When orthorhombic Cs$_{2}$PdClF$_{3}$ (Amm2) is calculated with DFT (r2SCAN), the atomic volume is 26 A^3/atom.

When YCuZn4 (Pmma) is calculated with DFT (r2SCAN), the atomic volume is 16 A^3/atom.

We ran DFT (r2SCAN) on tetragonal MgGa$_{3}$ (I4/mmm) and found that its atomic volume is 18 A^3/atom.

We ran DFT (r2SCAN) on tetragonal TiV$_{2}$Al (P4/mmm) and found that its atomic volume is 15 A^3/atom.

We ran DFT (r2SCAN) on La7Ir3 (P63mc) and found that its atomic volume is 30 A^3/atom.

We ran r2SCAN+rVV10 on monoclinic C$_{15}$H$_{5}$BBr$_{6}$F$_{2}$N$_{2}$ (C2/c) and found that its atomic volume is 15 A^3/atom.

When hexagonal Hf$_{6}$AlSn$_{2}$ (P$\bar{6}$2m) is calculated with DFT (r2SCAN), the atomic volume is 22 A^3/atom.

When hexagonal Pu$_{2}$Ni$_{17}$ (P6$_{3}$/mmc) is calculated with DFT (r2SCAN), the atomic volume is 12 A^3/atom. Measurements on Pu2Ni17 (P63/mmc) find a volume of 12.56 Å³/atom (diffraction).

We ran DFT (r2SCAN) on monoclinic La$_{6}$CoRh$_{2}$ (P2$_{1}$/c) and found that its atomic volume is 30 A^3/atom.

We ran r2SCAN+rVV10 on monoclinic PtRh$_{3}$Te$_{8}$ (C2/m) and found that its atomic volume is 24 A^3/atom.

We ran DFT (r2SCAN) on hexagonal LaZn$_{2}$ (P$\bar{6}$2m) and found that its atomic volume is 22 A^3/atom. Measurements on LaZn2 (Imma) find a volume of 23.00 Å³/atom (diffraction).

When orthorhombic ZrIr$_{4}$Si$_{2}$ (Pnma) is calculated with DFT (r2SCAN), the atomic volume is 15 A^3/atom.

We ran DFT (r2SCAN) on tetragonal WPt$_{6}$Ag (P4/mmm) and found that its atomic volume is 15 A^3/atom.

When Pd4B (C2/c) is calculated with DFT (r2SCAN), the atomic volume is 14 A^3/atom.

When rhombohedral LaSc$_{2}$Zn$_{9}$ (R$\bar{3}$m) is calculated with DFT (r2SCAN), the atomic volume is 17 A^3/atom.

We ran DFT (r2SCAN) on orthorhombic BaCrN$_{2}$ (Cmce) and found that its atomic volume is 16 A^3/atom.

When monoclinic C$_{18}$H$_{16}$O$_{4}$ (P2$_{1}$) is calculated with r2SCAN+rVV10, the atomic volume is 9 A^3/atom.

We ran r2SCAN+U+rVV10 on Li2AgMnBr6 (P1) and found that its atomic volume is 24 A^3/atom.

We ran r2SCAN+rVV10 on AgIn2Te3 (Imm2) and found that its atomic volume is 34 A^3/atom.

When triclinic C$_{13}$H$_{10}$O$_{3}$S$_{4}$ (P$\bar{1}$) is calculated with r2SCAN+rVV10, the atomic volume is 12 A^3/atom.

We ran DFT (r2SCAN) on tetragonal Ti$_{2}$VFe$_{3}$ (P4/mmm) and found that its atomic volume is 13 A^3/atom.

We ran DFT (r2SCAN) on Zr4GaSi (I422) and found that its atomic volume is 20 A^3/atom.

We ran DFT (r2SCAN) on tetragonal BaGa$_{2}$Al$_{2}$ (P4/nmm) and found that its atomic volume is 23 A^3/atom.

When Mn2FeAl3 (P4/mmm) is calculated with DFT (r2SCAN), the atomic volume is 13 A^3/atom.